GeSiC [Cm] | r2SCAN | shortest distance between two atoms: 1.555 Å
TaMoN [P4/nmm, no. 129], zirconium at the tantalum position, 1 of 8 replaced | LDA (remark: doubtful: it includes the strain energy of another functional's geometry) | substitution energy: -1.22 eV
ordered Hf0.5Zr0.5Ge [R-3m, no. 166], neutral zirconium on the hafnium site, simulation box of 28 atoms | WC | density of states within about 0.4 eV of the Fermi level: 0.277 states/eV per atom
TaNb2Mo3 [Cmmm, no. 65] | PBEsol | lowest optical phonon at the zone centre (negative if imaginary): 64.70 cm⁻¹
Pt3AuZn2 [P4/mmm, no. 123] | r2SCAN | density of states within about 0.2 eV of the Fermi level: 0.301 states/eV per atom
Au3Ag9Sn4 [P3m1, no. 156] | r2SCAN | density of states within about 0.4 eV of the Fermi level: 0.330 states/eV per atom
PbSn3Te2Se2 [Cmmm, no. 65] | PET-OMAD-S (machine-learned potential) | bulk modulus: 45 GPa
Cs2CeIBr5 [Cm] | HSE06 | energy of formation: -1.93 eV/atom
Sc5SiSe3S [Cm] | r2SCAN | transverse speed of sound in a polycrystal: 3.555 km/s | elastic Debye temperature: 432.9 K
ordered In0.125Ga0.875P0.625As0.375 [Pm, no. 6] | PBEsol | computed widest gap near the Fermi level: 0.857 eV | computed gap between filled and empty levels: 0.857 eV
BaAg2AlSe4 [I222, no. 23], neutral silver on the aluminum site, simulation box of 32 atoms | HSE06 | density of states within about 0.4 eV of the Fermi level: 0.325 states/eV per atom
Sr3TiSnO7 [I4mm, no. 107] | PET-OMat-S (machine-learned potential) | volume: 14.0 Å³/atom
half-Heusler TaIrGe | r2SCAN | lattice constant a: 5.984 Å; vs measured: a = 5.965 Å (powder X-ray diffraction)
ordered SnS1.2Se0.8 [P-3m1, no. 164], neutral vacant selenium site (site 2 of 2), 45-atom supercell, elemental reference states | rVV10 | defect formation energy: 0.89 eV
TiNbSi [P31m, no. 157], tungsten at the titanium position, 1 of 9 replaced | rev-vdW-DF2 (remark: doubtful: it includes the strain energy of another functional's geometry) | substitution energy: 1.21 eV
scrutinyite (lead(IV) oxide), nickel at the lead position, 1 of 8 replaced | r2SCAN | substitution energy: 1.69 eV
LiAlSe2 (lithium aluminum diselenide) [Pna2_1, no. 33], neutral vacant selenium site (site 1 of 2), simulation box of 32 atoms | HSE06 | mean outward shift of the defect site's first shell of neighbours: -0.105 Å | largest shift of a host atom: 0.576 Å
Sr3CaZr4O12 [Pm] | r2SCAN | onset of strong absorption (10 per μm): 4.827 eV | reflectance at 589 nm: 12.75 % | refractive index at 589 nm: 2.111 | extinction coefficient at 589 nm: 0.000 | refractive index at 193 nm: 2.470 | extinction coefficient at 193 nm: 1.080
Ca2Mg3Au2Ga [Cm, no. 8] | vdW-DF-cx | density of states within about 0.4 eV of the Fermi level: 0.476 states/eV per atom
ScRu2Bi, slab model of the (110) surface, about 9 Å thick, with copper in place of the outermost ruthenium | HSE06 | density of states within about 0.2 eV of the Fermi level: 0.239 states/eV per atom
YIrGe(0 1 0) surface [Pnma, no. 62], 4.3-Å-thick slab | HSE06 | density of states within about 0.2 eV of the Fermi level: 0.601 states/eV per atom
LiAgMn2Zr2S8 [Imm2, no. 44] | r2SCAN (remark: not the ground state) | energy of formation: -1.28 eV/atom
Ti2V2Mn [I4/mmm] | HISS | computed band gap: 0.00 eV
ZnInNO [Pmc2_1, no. 26] | r2SCAN | lattice constant a: 3.453 Å | lattice constant b: 5.809 Å | lattice constant c: 5.452 Å